How well do first-principles methods describe Ba2Hg3Pd7O14 (C2/m)?

### Volume
| source | value | notes |
|---|---|---|
| PET-OMAD-S (machine-learned potential) | 13.82 Å³/atom | calculated |
| PBE | 14.63 Å³/atom | calculated |
| r2SCAN | 14.04 Å³/atom | calculated |
| lab | 13.79 Å³/atom | diffraction |